DFT results

At the PET-MAD-S 1.6+D3(BJ) (machine-learned potential) level, orthorhombic ordered Ge0.5Si0.5O2 [Cmmm, #65] ((100) in-plane biaxial strain of +1%) shows a volume of 8.6 Å³ per atom.

Experimentally, ZnS (R3m) has a volume of 19.85 Å³/atom (15-layer polytype, diffraction). According to PBE+D3(BJ), 15R-ZnS [R3m] has a volume of 19.6 Å³ per atom.